DFT results

According to r2SCAN+rVV10, Cs3PaPu2S6 (C2/m) has a modulus of rigidity (G) of 23.6 GPa, an elastic modulus (E) of 59.3 GPa, a Poisson's ratio (μ) of 0.25, a D_calc of 6.02 g/cm³, an incompressibility K of 40.2 GPa and a universal elastic anisotropy index of 1.1.
At the DFT-r2SCAN level, trigonal Nb₃VGa₂C₂ (#156) shows a modulus of rigidity (G) of 113 GPa, an elastic modulus (E) of 281 GPa, a Poisson's ratio (μ) of 0.24, a D_calc of 7.41 g/cm³, an incompressibility K of 182 GPa and a universal elastic anisotropy index of 0.28.
At the r2SCAN+rVV10 level, monoclinic gallium(II) selenide (#12) shows a modulus of rigidity (G) of 15.0 GPa, an elastic modulus (E) of 37.3 GPa, a Poisson's ratio (μ) of 0.24, a D_calc of 4.94 g/cm³, an incompressibility K of 12.1 GPa and a universal elastic anisotropy index of 13. As measured, GaSe (P-6m2) has a bulk modulus of 34 GPa (give or take 2, by compression). As measured, GaSe (hexagonal, P63/mmc) has a density of 5.03 g/cm³.
At the DFT-r2SCAN level, monoclinic Ba₂SiS₈O₂₈ (#14) shows a modulus of rigidity (G) of 9.8 GPa, an elastic modulus (E) of 25.1 GPa, a Poisson's ratio (μ) of 0.28, a D_calc of 2.70 g/cm³, an incompressibility K of 18.6 GPa and a universal elastic anisotropy index of 0.29.